Benchmark for B1 KBr

Static dielectric constant: expt.: 4.78 (298 K, at 2 MHz); 4.9 (B1, 10^2 to 10^10 Hz); 4.8; 4.7 (291 K, at 63 MHz, powder value converted to compact solid, high-frequency powder measurement) | calculated: HSE06+D3 4.59; GGA-PBE 5.68; r2SCAN0 4.73; r2SCAN+D3 4.6; DFT-LDA 4.84; PBE0 5.31; AM05 5.922; r²SCAN 4.811; HSEsol 5.05; PBE+D3 5.02; RPBE 6.72; GGA-PBEsol 5.296; BLYP 6.028; HSE 5.32
Lattice constant a: expt.: 6.6 Å (NaCl type, 298 K); 6.59 Å (298 K) | calculated: r2SCAN+rVV10 6.54 Å; r²SCAN 6.609 Å; rVV10 6.554 Å; optB88-vdW 6.559 Å; r2SCAN+D3 6.547 Å; LAK 6.546 Å; GGA-PBEsol 6.555 Å; PBE0 6.661 Å; DFT-LDA 6.373 Å; rev-vdW-DF2 6.57 Å; GGA-PBE 6.703 Å; r2SCAN-L 6.564 Å; HSE 6.664 Å; revTPSS 6.681 Å
C44: expt.: 5.08 GPa (rock salt, single crystal); 5.1 GPa (rock-salt, single crystal, 293 K); 5.11 GPa (3 K, ultrasonic pulse-echo overlap); 5.07 GPa (NaCl structure, single crystal, 298 K, adiabatic, ultrasonic) | calculated: optB86b-vdW 4.8 GPa; B3LYP 5.7 GPa; PET-OMAD-S (machine-learned potential) 4.91 GPa; vdW-DF2 5.1 GPa; vdW-DF-cx 4.7 GPa; GGA-PBE 5.2 GPa; DFT-LDA 5 GPa; HSE06+D3 4.8 GPa; r2SCAN+rVV10 5.1 GPa; r2SCANh 5.4 GPa; HSE 5.4 GPa; rVV10 4.7 GPa; PBE0 5.4 GPa; SevenNet-0+D3(BJ) (machine-learned potential) 6.12 GPa